As measured, HfB2 (P6/mmm) has a shear modulus of 236 GPa (hexagonal, average shear modulus) and a Young's modulus of 500 GPa (AlB2 type). At the DFT-PBEsol level, AlB2-type hafnium diboride shows a density of states within about 0.4 eV of the Fermi energy of 0.088 states/eV per atom, an isotropic shear modulus μ (Hill approximation) of 253.5 GPa, an E_VRH of 577.2 GPa, a stiffness matrix element C11 of 622.8 GPa, a stiffness matrix element C12 of 69.40 GPa and a stiffness matrix element C13 of 136.3 GPa.
Measurements on ZrN (Fm-3m) find a shear modulus of 157 GPa (cubic rocksalt), a Young's modulus of 340 GPa (sound velocity), a C11 of 471 GPa (295 K, neutron scattering), a C12 of 88 GPa (rock salt) and a C44 of 138 GPa (295 K, neutron scattering). According to DFT-PBEsol, rock-salt ZrN (space group Fm-3m) has a density of states within about 0.4 eV of the Fermi energy of 0.326 states/eV per atom, an isotropic shear modulus μ (Hill approximation) of 159.4 GPa, an E_VRH of 399.6 GPa, a stiffness matrix element C11 of 579.5 GPa, a stiffness matrix element C12 of 115.3 GPa and a stiffness matrix element C44 of 123.5 GPa.